Hf2MoWO10 (space group Pm, monoclinic), +0.5% biaxial strain in the (001) plane
functional: DFT (r2SCAN)
V/N: 12.9 Å3/atom

CdHg3S3Te (space group R3m)
functional: PET-OMat-S (machine-learned potential)
V/N: 29.1 Å3/atom

GdCoGe3 (space group I4mm)
functional: HISS
V/N: 17.2 Å3/atom

Ta3Ti2W3 (space group Immm, orthorhombic), -0.8% uniaxial strain along [001]
functional: HISS
V/N: 16.8 Å3/atom

FeRh4ZnPb2 (space group P4/mmm, tetragonal)
functional: DFT (r2SCAN)
V/N: 15.7 Å3/atom

O (space group P42/mnm, tetragonal), at 4 GPa
functional: DFT (LDA)
V/N: 11.4 Å3/atom

monoclinic Sc2O3
functional: PET-MAD-S 1.6 (machine-learned potential)
V/N: 11.1 Å3/atom
experiment: Sc2O3 (Ia-3): volume = 11.92 Å³/atom (diffraction)

ScInS2 (space group R3m)
functional: hybrid DFT (HSE06)
V/N: 22.7 Å3/atom